Computed values

When TiO2 [#62] (+1.5% isotropic strain within the (010) plane) is calculated with MACE-MPA-0 (machine-learned potential) (remark: doubtful), the atomic volume is 17.6 Å^3/atom. As measured, unstrained TiO2 (P42/mnm) has a volume of 10.40 Å³/atom (diffraction).

We ran HSE06@PBE on HfSi2N4 [R3m] (-2% biaxial strain in the (11-20) plane) and found that its calculated energy gap is 3.49 eV.

When TaNbO5 [#6] (+2% axial strain in the [100] direction) is calculated with GGA-PBEsol, the lattice parameter a is 3.918 Å, the unit-cell edge length b is 3.844 Å, the c is 6.733 Å, the crystal density is 6.051 g/cm^3, the average nearest-neighbor distance is 1.920 Å and the shortest Ta–neighbor distance in the first coordination shell is 1.925 Å.

We ran rSCAN on GaAl6NAs6 [#8] and found that its hole effective mass (harmonic mean over directions) is 0.259 mₑ.

When LiMg2Pt [#225] is calculated with PET-OMAD-S (machine-learned potential), the polycrystalline longitudinal sound velocity is 4.268 km s⁻¹, the S-wave velocity of the polycrystalline material is 2.312 km s⁻¹ and the Debye temperature from elastic wave velocities is 304.3 K.

We ran DFT-LDA on ilmenite NaNbO3 and found that its atomic volume is 12.5 Å^3/atom. Experimentally, NaNbO3 (R-3) has a volume of 12.83 Å³/atom (diffraction).

When PbSnHfTiO6 [F-43m] is calculated with vdW-DF2 (remark: doubtful: it includes the strain energy of another functional's geometry), the E_f is -2.65 eV/atom.

We ran GFN1-xTB (tight binding) on PbSi3C2Ge2 [Amm2] (at 10 GPa) and found that its D(E) averaged from about 0.2 eV below to about 0.2 eV above EF is 0.166 states/eV per atom.

We ran DFT-LDA on ordered TlCl0.5Br0.5 [#123] and found that its E_f is -0.97 eV/atom.

We ran GGA-PBE on IrPt2NiSi4 [Pm] and found that its E_f is -0.65 eV/atom.

When VFeC [#156] is calculated with MACE-MPA-0 (machine-learned potential), the atomic volume is 10.0 Å^3/atom.

When RuNi2Si6 [#164] (sheared by +3% between the [11-20] and [1-100] axes) is calculated with AM05, the D(E) averaged from about 0.2 eV below to about 0.2 eV above EF is 0.261 states/eV per atom.

When GaAlPSb [#25] is calculated with SevenNet-0 (machine-learned potential), the lowest optical phonon frequency at Γ (imaginary shown as negative) is 82.43 cm⁻¹.

We ran WC on zinc-blende ZnS [F-43m] (-2% uniaxial strain along [111]) and found that its atomic volume is 19.1 Å^3/atom. Experiment gives unstrained ZnS (F-43m) a volume of 19.78 Å³/atom (diffraction).

When rhombohedral KO3I [#160] is calculated with GGA-PBE, the hole effective mass (harmonic mean over directions) is 0.664 mₑ.

When Ba2ZrSnO6 [#123] is calculated with GGA-PBEsol, the E_f is -2.86 eV/atom.